Calculated properties

Ca2PtN2 [I4/mmm] | r²SCAN+rVV10 | D(E) averaged from about 0.2 eV below to about 0.2 eV above EF 0.764 states/eV per atom
Ge1 Hg2 Te4 [I-4, no. 82] | HSE | formation energy -0.19 eV atom⁻¹
Hf3 Ni1 Ru2 [P4/mmm, no. 123] | SCAN+rVV10 (remark: doubtful: it includes the strain energy of another functional's geometry) | formation energy -0.75 eV atom⁻¹
Mo1 V1 Zr1 [Imma, no. 74] | GGA-PBEsol | λe-ph 0.500 | electron mean free path at 300 K 3.527 nm
Ag1 Mg2 Pt1 [Cmmm, no. 65] | PET-MAD-S 1.6 (machine-learned potential) | Voigt–Reuss–Hill shear modulus 30.54 GPa | Hill-averaged Young's modulus 82.61 GPa | ν (Hill average) 0.353 | vL (polycrystal) 3.897 km s⁻¹ | polycrystalline transverse sound velocity 1.859 km s⁻¹ | elastic Debye temperature θD 244.4 K
2H-VTe2 [P63/mmc] | r²SCAN+rVV10 | atomic volume 26.2 Å^3/atom [expt.: VTe2 (C2/m): volume 24.47 Å³/atom (diffraction)]
Ag2 Cl6 Ga1 Na1 [R3, no. 146] | r²SCAN | electron band mass 0.43 m_e
Cs3 La2 S6 Sc1 [Cm, no. 8] | WC (remark: doubtful) | harmonic average of the effective mass of holes over crystal directions 0.856 m_e
As4 Ba3 P2 Sr3 [P-62m, no. 189] | GGA-PBEsol | formation energy -1.06 eV atom⁻¹
N2 Sc1 Y1 [P4/nmm, no. 129] | PET-OMAD-S (machine-learned potential) (remark: without LO-TO splitting) | highest phonon wavenumber at q = 0 (without LO–TO splitting) 623 cm⁻¹
zinc-blende CdS [F-43m], +0.8% uniaxial strain along [111] | DFT-LDA (remark: doubtful) | direction-averaged optical dielectric constant 6.627 | directionally averaged long-wavelength refractive index 2.574 [expt.: unstrained CdS (hawleyite, F-43m): refractive index 2.5 (at 589 nm); unstrained CdS (zincblende, F-43m): electronic permittivity 5.27]
Al2B3N5 [R3m] | GGA-PBEsol (remark: without LO-TO splitting) | highest phonon wavenumber at q = 0 (without LO–TO splitting) 1207 cm⁻¹
H5 Ir1 Sr2 [I4mm, no. 107] | HSE12s | calculated smallest direct gap 1.183 eV | harmonic average of the effective mass of holes over crystal directions 0.896 m_e
La2 Mg1 N1 Y1 [P4/mmm, no. 123] | SevenNet-l3i5 (machine-learned potential) | formation energy -0.34 eV atom⁻¹
Bi2 Na2 O2 S1 Se1 [P4mm, no. 99], -0.75% strain applied along the [001] axis | r²SCAN | wavenumber of the lowest-lying optical phonon at the Brillouin zone centre (negative if imaginary) -41.39 cm⁻¹ | direction-averaged optical dielectric constant 7.252 | directionally averaged long-wavelength refractive index 2.693
3R-MoS2, -2% strain applied along the [1-100] axis | HSE06+D3 (remark: doubtful: two programs disagree under rVV10) | lattice parameter c 18.71 Å [expt.: unstrained MoS2 (3R, R3m): a = 3.16, c = 18.33 Å]
Ag2 Ba1 Hf1 S4 [I222, no. 23] | GGA-PBEsol | formation energy -1.15 eV atom⁻¹
LaIn [Cmcm] | SG4 | D(E) averaged from about 0.2 eV below to about 0.2 eV above EF 1.278 states/eV per atom | average Fermi velocity 2.025 10⁵ m/s
Mg1 Pb2 Se4 Sn1 [P2/m, no. 10], +2.25% strain applied along the [010] axis | r²SCAN+rVV10+SOC | atomic volume 26.4 Å^3/atom
Hf2 Nb1 Se2 Te4 [P3m1, no. 156], +0.5% strain applied along the [11-20] axis | rVV10 | D(E) averaged from about 0.2 eV below to about 0.2 eV above EF 0.429 states/eV per atom | strain energy 0.179 meV/atom | uniaxial stress σ (positive in tension) 0.362 GPa
Mg2Bi3As [C2] | DFT-LDA | calculated band gap Eg 0.34 eV
CsInBr3 [Imm2], -3% biaxial strain in the (001) plane | SevenNet-0 (machine-learned potential) | strain energy 4.451 meV/atom | mean in-plane normal stress in the tension-positive convention -0.560 GPa
Cd1 Hg1 Se2 [Cm, no. 8], (001) biaxial strain, ε = -0.75% | MS2 (remark: doubtful: the gap is so narrow that the bands may be crossed or inverted) | calculated band gap Eg 0.04 eV
CuHf3N4 [Pm-3m] | PET-OMAD-S (machine-learned potential) (remark: without LO-TO splitting) | highest phonon wavenumber at q = 0 (without LO–TO splitting) 557 cm⁻¹